DFT results

CuBO2 [I-42d], temperature: 300 by Boltzmann equation in r²SCAN+U → average κ_lat (r2SCAN+U, 300 K) 10.0 W/mK, smallest principal value of the lattice thermal conductivity tensor at room temperature from the Boltzmann transport equation with r²SCAN+U 9.79 W/mK, ratio of κ_ph along the most conductive direction to that along the least conductive (300 K, Boltzmann equation, r²SCAN+U) 1.05, average phonon linewidth-to-frequency ratio at room temperature from the Boltzmann transport equation with r2SCAN+U 2.65 %, κ_C/(κ_P + κ_C) at room temperature (r2SCAN+U phonon BTE) 5.22 %
V4Hf3O16 [I-42d], temperature: 300 by Boltzmann equation in r²SCAN+U → average κ_lat (r2SCAN+U, 300 K) 1.72 W/mK, smallest principal value of the lattice thermal conductivity tensor at room temperature from the Boltzmann transport equation with r²SCAN+U 1.69 W/mK, ratio of κ_ph along the most conductive direction to that along the least conductive (300 K, Boltzmann equation, r²SCAN+U) 1.07, mode-averaged phonon linewidth normalized by frequency at room temperature in r2SCAN with a Hubbard U correction 4.0 %, κ_C/(κ_P + κ_C) at room temperature (r2SCAN+U phonon BTE) 41.58 %
NiZnGe2O6 [R3], temperature: 300 by Boltzmann equation in r²SCAN+U (remark: without scattering by spins) → average κ_lat (r2SCAN+U, 300 K) 11.4 W/mK, smallest principal value of the lattice thermal conductivity tensor at room temperature from the Boltzmann transport equation with r²SCAN+U 9.77 W/mK, ratio of κ_ph along the most conductive direction to that along the least conductive (300 K, Boltzmann equation, r²SCAN+U) 1.25
TiTl2O3 [Pnma], temperature: 300 by Boltzmann equation in r²SCAN+U → average κ_lat (r2SCAN+U, 300 K) 1.11 W/mK, smallest principal value of the lattice thermal conductivity tensor at room temperature from the Boltzmann transport equation with r²SCAN+U 0.82 W/mK, ratio of κ_ph along the most conductive direction to that along the least conductive (300 K, Boltzmann equation, r²SCAN+U) 2.01, average phonon linewidth-to-frequency ratio at room temperature from the Boltzmann transport equation with r2SCAN+U 5.51 %, κ_C/(κ_P + κ_C) at room temperature (r2SCAN+U phonon BTE) 22.05 %
double perovskite MoMgBa2O6, temperature: 300 by Boltzmann equation in r²SCAN+U → average κ_lat (r2SCAN+U, 300 K) 7.00 W/mK, smallest principal value of the lattice thermal conductivity tensor at room temperature from the Boltzmann transport equation with r²SCAN+U 7.02 W/mK, ratio of κ_ph along the most conductive direction to that along the least conductive (300 K, Boltzmann equation, r²SCAN+U) 1.00, average phonon linewidth-to-frequency ratio at room temperature from the Boltzmann transport equation with r2SCAN+U 1.87 %, κ_C/(κ_P + κ_C) at room temperature (r2SCAN+U phonon BTE) 4.56 %
MoHfO4 [C2/m], temperature: 300 by Boltzmann equation in r²SCAN+U (remark: without scattering by spins) → average κ_lat (r2SCAN+U, 300 K) 24.3 W/mK, smallest principal value of the lattice thermal conductivity tensor at room temperature from the Boltzmann transport equation with r²SCAN+U 17.21 W/mK, ratio of κ_ph along the most conductive direction to that along the least conductive (300 K, Boltzmann equation, r²SCAN+U) 2.06
FeMg2F6 [P4_2/mnm], temperature: 300 by Boltzmann equation in r²SCAN+U (remark: without scattering by spins) → average κ_lat (r2SCAN+U, 300 K) 10.4 W/mK, smallest principal value of the lattice thermal conductivity tensor at room temperature from the Boltzmann transport equation with r²SCAN+U 9.94 W/mK, ratio of κ_ph along the most conductive direction to that along the least conductive (300 K, Boltzmann equation, r²SCAN+U) 1.12
V2TiAl2O10 [P-1], temperature: 300 by Boltzmann equation in r²SCAN+U → average κ_lat (r2SCAN+U, 300 K) 9.20 W/mK, smallest principal value of the lattice thermal conductivity tensor at room temperature from the Boltzmann transport equation with r²SCAN+U 7.40 W/mK, ratio of κ_ph along the most conductive direction to that along the least conductive (300 K, Boltzmann equation, r²SCAN+U) 1.42, average phonon linewidth-to-frequency ratio at room temperature from the Boltzmann transport equation with r2SCAN+U 1.43 %, κ_C/(κ_P + κ_C) at room temperature (r2SCAN+U phonon BTE) 6.43 %
Mn5Co3O9 [P2_1], temperature: 300 by Boltzmann equation in r²SCAN+U (remark: without scattering by spins) → average κ_lat (r2SCAN+U, 300 K) 2.59 W/mK, smallest principal value of the lattice thermal conductivity tensor at room temperature from the Boltzmann transport equation with r²SCAN+U 2.16 W/mK, ratio of κ_ph along the most conductive direction to that along the least conductive (300 K, Boltzmann equation, r²SCAN+U) 1.50
LuMoO4 [C2/c], temperature: 300 by Boltzmann equation in r²SCAN+U (remark: without scattering by spins) → average κ_lat (r2SCAN+U, 300 K) 5.93 W/mK, smallest principal value of the lattice thermal conductivity tensor at room temperature from the Boltzmann transport equation with r²SCAN+U 4.82 W/mK, ratio of κ_ph along the most conductive direction to that along the least conductive (300 K, Boltzmann equation, r²SCAN+U) 1.36
HfNiNa2O4 [P2/c], temperature: 300 by Boltzmann equation in r²SCAN+U (remark: without scattering by spins) → average κ_lat (r2SCAN+U, 300 K) 5.66 W/mK, smallest principal value of the lattice thermal conductivity tensor at room temperature from the Boltzmann transport equation with r²SCAN+U 4.30 W/mK, ratio of κ_ph along the most conductive direction to that along the least conductive (300 K, Boltzmann equation, r²SCAN+U) 1.67
MnNiMgF6 [Pmn2_1], temperature: 300 by Boltzmann equation in r²SCAN+U (remark: without scattering by spins) → average κ_lat (r2SCAN+U, 300 K) 7.40 W/mK, smallest principal value of the lattice thermal conductivity tensor at room temperature from the Boltzmann transport equation with r²SCAN+U 4.81 W/mK, ratio of κ_ph along the most conductive direction to that along the least conductive (300 K, Boltzmann equation, r²SCAN+U) 2.34
V3HfO8 [Pc], temperature: 300 by Boltzmann equation in r²SCAN+U (remark: without scattering by spins) → average κ_lat (r2SCAN+U, 300 K) 3.50 W/mK, smallest principal value of the lattice thermal conductivity tensor at room temperature from the Boltzmann transport equation with r²SCAN+U 2.83 W/mK, ratio of κ_ph along the most conductive direction to that along the least conductive (300 K, Boltzmann equation, r²SCAN+U) 1.53
W3Si2O12 [C2/c], temperature: 300 by Boltzmann equation in r²SCAN+U (remark: without scattering by spins) → average κ_lat (r2SCAN+U, 300 K) 1.39 W/mK, smallest principal value of the lattice thermal conductivity tensor at room temperature from the Boltzmann transport equation with r²SCAN+U 1.19 W/mK, ratio of κ_ph along the most conductive direction to that along the least conductive (300 K, Boltzmann equation, r²SCAN+U) 1.37
BiMnAuO5 [Pbam], temperature: 300 by Boltzmann equation in r²SCAN+U (remark: without scattering by spins) → average κ_lat (r2SCAN+U, 300 K) 4.30 W/mK, smallest principal value of the lattice thermal conductivity tensor at room temperature from the Boltzmann transport equation with r²SCAN+U 2.59 W/mK, ratio of κ_ph along the most conductive direction to that along the least conductive (300 K, Boltzmann equation, r²SCAN+U) 2.09
Al2WO6 [P42/mnm], temperature: 300 by Boltzmann equation in r²SCAN+U → average κ_lat (r2SCAN+U, 300 K) 15.3 W/mK, smallest principal value of the lattice thermal conductivity tensor at room temperature from the Boltzmann transport equation with r²SCAN+U 14.38 W/mK, ratio of κ_ph along the most conductive direction to that along the least conductive (300 K, Boltzmann equation, r²SCAN+U) 1.10, average phonon linewidth-to-frequency ratio at room temperature from the Boltzmann transport equation with r2SCAN+U 1.30 %, κ_C/(κ_P + κ_C) at room temperature (r2SCAN+U phonon BTE) 4.00 %
ferrous aluminate (FeAl2O4) [I4_1/amd], temperature: 300 by Boltzmann equation in r²SCAN+U (remark: without scattering by spins) → average κ_lat (r2SCAN+U, 300 K) 14.9 W/mK, smallest principal value of the lattice thermal conductivity tensor at room temperature from the Boltzmann transport equation with r²SCAN+U 13.59 W/mK, ratio of κ_ph along the most conductive direction to that along the least conductive (300 K, Boltzmann equation, r²SCAN+U) 1.14
RbNiO2 [C2/m], temperature: 300 by Boltzmann equation in r²SCAN+U (remark: without scattering by spins) → average κ_lat (r2SCAN+U, 300 K) 5.27 W/mK, smallest principal value of the lattice thermal conductivity tensor at room temperature from the Boltzmann transport equation with r²SCAN+U 1.30 W/mK, ratio of κ_ph along the most conductive direction to that along the least conductive (300 K, Boltzmann equation, r²SCAN+U) 9.48
CoAlO3 [R3c], temperature: 300 by Boltzmann equation in r²SCAN+U → average κ_lat (r2SCAN+U, 300 K) 60.6 W/mK, smallest principal value of the lattice thermal conductivity tensor at room temperature from the Boltzmann transport equation with r²SCAN+U 56.84 W/mK, ratio of κ_ph along the most conductive direction to that along the least conductive (300 K, Boltzmann equation, r²SCAN+U) 1.20, average phonon linewidth-to-frequency ratio at room temperature from the Boltzmann transport equation with r2SCAN+U 0.39 %, κ_C/(κ_P + κ_C) at room temperature (r2SCAN+U phonon BTE) 0.33 %
Ni6PtO8 [Fm-3m], temperature: 300 by Boltzmann equation in r²SCAN+U (remark: without scattering by spins) → average κ_lat (r2SCAN+U, 300 K) 17.4 W/mK, smallest principal value of the lattice thermal conductivity tensor at room temperature from the Boltzmann transport equation with r²SCAN+U 17.36 W/mK, ratio of κ_ph along the most conductive direction to that along the least conductive (300 K, Boltzmann equation, r²SCAN+U) 1.00
TiPt2O6 [P4_2/mnm], temperature: 300 by Boltzmann equation in r²SCAN+U → average κ_lat (r2SCAN+U, 300 K) 29.9 W/mK, smallest principal value of the lattice thermal conductivity tensor at room temperature from the Boltzmann transport equation with r²SCAN+U 26.62 W/mK, ratio of κ_ph along the most conductive direction to that along the least conductive (300 K, Boltzmann equation, r²SCAN+U) 1.37, average phonon linewidth-to-frequency ratio at room temperature from the Boltzmann transport equation with r2SCAN+U 0.78 %, κ_C/(κ_P + κ_C) at room temperature (r2SCAN+U phonon BTE) 1.18 %
Ni5O8 [R-3m], temperature: 300 by Boltzmann equation in r²SCAN+U (remark: without scattering by spins) → average κ_lat (r2SCAN+U, 300 K) 30.2 W/mK, smallest principal value of the lattice thermal conductivity tensor at room temperature from the Boltzmann transport equation with r²SCAN+U 12.63 W/mK, ratio of κ_ph along the most conductive direction to that along the least conductive (300 K, Boltzmann equation, r²SCAN+U) 3.09
LiCo4GaO8 [F-43m], temperature: 300 by Boltzmann equation in r²SCAN+U → average κ_lat (r2SCAN+U, 300 K) 79.6 W/mK, smallest principal value of the lattice thermal conductivity tensor at room temperature from the Boltzmann transport equation with r²SCAN+U 79.58 W/mK, ratio of κ_ph along the most conductive direction to that along the least conductive (300 K, Boltzmann equation, r²SCAN+U) 1.00, average phonon linewidth-to-frequency ratio at room temperature from the Boltzmann transport equation with r2SCAN+U 0.29 %, κ_C/(κ_P + κ_C) at room temperature (r2SCAN+U phonon BTE) 0.51 %
Cu4PbSrO4 [P2_1/c], temperature: 300 by Boltzmann equation in r²SCAN+U → average κ_lat (r2SCAN+U, 300 K) 1.16 W/mK, smallest principal value of the lattice thermal conductivity tensor at room temperature from the Boltzmann transport equation with r²SCAN+U 0.96 W/mK, ratio of κ_ph along the most conductive direction to that along the least conductive (300 K, Boltzmann equation, r²SCAN+U) 1.44, average phonon linewidth-to-frequency ratio at room temperature from the Boltzmann transport equation with r2SCAN+U 3.71 %, κ_C/(κ_P + κ_C) at room temperature (r2SCAN+U phonon BTE) 29.58 %
V2HfHgO8 [I-4], temperature: 300 by Boltzmann equation in r²SCAN+U → average κ_lat (r2SCAN+U, 300 K) 2.99 W/mK, smallest principal value of the lattice thermal conductivity tensor at room temperature from the Boltzmann transport equation with r²SCAN+U 2.38 W/mK, ratio of κ_ph along the most conductive direction to that along the least conductive (300 K, Boltzmann equation, r²SCAN+U) 1.39, mode-averaged phonon linewidth normalized by frequency at room temperature in r2SCAN with a Hubbard U correction 3.0 %, κ_C/(κ_P + κ_C) at room temperature (r2SCAN+U phonon BTE) 17.60 %
copper(I) chromite (CuCrO2) [R-3m], temperature: 300 by Boltzmann equation in r²SCAN+U (remark: without scattering by spins) → average κ_lat (r2SCAN+U, 300 K) 68.0 W/mK, smallest principal value of the lattice thermal conductivity tensor at room temperature from the Boltzmann transport equation with r²SCAN+U 63.73 W/mK, ratio of κ_ph along the most conductive direction to that along the least conductive (300 K, Boltzmann equation, r²SCAN+U) 1.20; vs experimental value: thermal conductivity 5.5 W/(m K) (polycrystal, 300 K)
Mo7La7O30 [R-3], temperature: 300 by Boltzmann equation in r²SCAN+U (remark: without scattering by spins) → average κ_lat (r2SCAN+U, 300 K) 2.20 W/mK, smallest principal value of the lattice thermal conductivity tensor at room temperature from the Boltzmann transport equation with r²SCAN+U 2.04 W/mK, ratio of κ_ph along the most conductive direction to that along the least conductive (300 K, Boltzmann equation, r²SCAN+U) 1.25
NiPtRh2O6 [R3], temperature: 300 by Boltzmann equation in r²SCAN+U (remark: without scattering by spins) → average κ_lat (r2SCAN+U, 300 K) 37.1 W/mK, smallest principal value of the lattice thermal conductivity tensor at room temperature from the Boltzmann transport equation with r²SCAN+U 36.12 W/mK, ratio of κ_ph along the most conductive direction to that along the least conductive (300 K, Boltzmann equation, r²SCAN+U) 1.04
TaCrTb2O7 [P4_122], temperature: 300 by Boltzmann equation in r²SCAN+U (remark: without scattering by spins) → average κ_lat (r2SCAN+U, 300 K) 1.28 W/mK, smallest principal value of the lattice thermal conductivity tensor at room temperature from the Boltzmann transport equation with r²SCAN+U 1.21 W/mK, ratio of κ_ph along the most conductive direction to that along the least conductive (300 K, Boltzmann equation, r²SCAN+U) 1.17
Mo2O4(P2O7) [Pc], temperature: 300 by Boltzmann equation in r²SCAN+U → average κ_lat (r2SCAN+U, 300 K) 2.03 W/mK, smallest principal value of the lattice thermal conductivity tensor at room temperature from the Boltzmann transport equation with r²SCAN+U 1.55 W/mK, ratio of κ_ph along the most conductive direction to that along the least conductive (300 K, Boltzmann equation, r²SCAN+U) 1.78, average phonon linewidth-to-frequency ratio at room temperature from the Boltzmann transport equation with r2SCAN+U 3.38 %, κ_C/(κ_P + κ_C) at room temperature (r2SCAN+U phonon BTE) 21.19 %
CuCa2TeO6 [P-1], temperature: 300 by Boltzmann equation in r²SCAN+U (remark: without scattering by spins) → average κ_lat (r2SCAN+U, 300 K) 3.54 W/mK, smallest principal value of the lattice thermal conductivity tensor at room temperature from the Boltzmann transport equation with r²SCAN+U 2.37 W/mK, ratio of κ_ph along the most conductive direction to that along the least conductive (300 K, Boltzmann equation, r²SCAN+U) 1.81
calcite-type chromium orthoborate, temperature: 300 by Boltzmann equation in r²SCAN+U (remark: without scattering by spins) → average κ_lat (r2SCAN+U, 300 K) 49.5 W/mK, smallest principal value of the lattice thermal conductivity tensor at room temperature from the Boltzmann transport equation with r²SCAN+U 46.42 W/mK, ratio of κ_ph along the most conductive direction to that along the least conductive (300 K, Boltzmann equation, r²SCAN+U) 1.10